Simulation summary

formula & symmetry & system & method & volume [Å³/atom] & experiment \\
\hline
In$_{3}$SbS$_{2}$Se$_{4}$ & Cm, No. 8 & +1% uniaxial strain along [100] & PET-MAD-S 1.6+D3(BJ) (machine-learned potential) & 25.5 & - \\
PNbS4 & I-4 & +2% biaxial strain in the (001) plane & r2SCAN & 26.3 & - \\
ordered AlTe$_{0.5}$Se$_{0.5}$ & R3m, No. 160 & - & PBE+D3(BJ) & 27.4 & - \\
ordered Cd$_{2}$Bi$_{3}$I$_{0.5}$Cl$_{0.5}$ & C2, No. 5 & - & PET-OMat-S (machine-learned potential) & 37.4 & - \\
ordered SnZr$_{0.5}$Ti$_{0.5}$O$_{3}$ & Pmm2, No. 25 & +2% uniaxial strain along [001] & PBE & 14.6 & - \\
iridium monosilicide (IrSi) & F-43m, No. 216 & at 12 GPa & MS2 & 17.5 & IrSi (Pnma) at ambient pressure: volume = 13.99 Å³/atom (diffraction) \\
aluminum tantalate (AlTaO$_{4}$) & P-4m2, No. 115 & - & PBE & 10.1 & AlTaO4 (C2/m): volume = 11.73 Å³/atom (diffraction) \\
ordered Mg$_{0.25}$Cd$_{0.25}$Zn$_{0.5}$O & Amm2, No. 38 & - & PBE & 14.0 & - \\
Rb$_{2}$WCl$_{6}$ & Fm-3m, No. 225 & - & PET-OMat-S (machine-learned potential) & 30.1 & volume = 27.42 Å³/atom (293 K, diffraction) \\
ordered SnSe$_{0.5}$Te$_{0.5}$ & C2/m, No. 12 & - & rev-vdW-DF2 & 29.3 & - \\
β-GaS & P63/mmc & +3% biaxial strain in the (0001) plane & PBE+D3(BJ) & 22.5 & unstrained GaS (P63/mmc): volume = 21.57 Å³/atom (diffraction) \\
Ru$_{7}$Co & Pmmm, No. 47 & +1.6% biaxial strain in the (001) plane & SevenNet-l3i5 (machine-learned potential) & 13.9 & - \\